{"formula": "ZnSnO2", "sg": "#99", "xc": "r2SCAN+D3(BJ)", "calculated band gap [eV]": 1.7}
{"formula": "ordered Cd0.2Zn0.8S", "sg": "#160", "xc": "LAK", "calculated band gap [eV]": 2.6, "observed": "Cd0.2Zn0.8S (alloy, F-43m): band gap = 3.25 eV (film, 190 nm, optical absorption)"}
{"formula": "ordered Ge0.2Si0.8C", "sg": "#8", "case": "+3% strain applied along the [010] axis", "xc": "GLLB-SC", "calculated band gap [eV]": 2.3}
{"formula": "LaYRu4Sb4", "sg": "C2/m", "xc": "GGA-PBEsol", "calculated band gap [eV]": 0.0}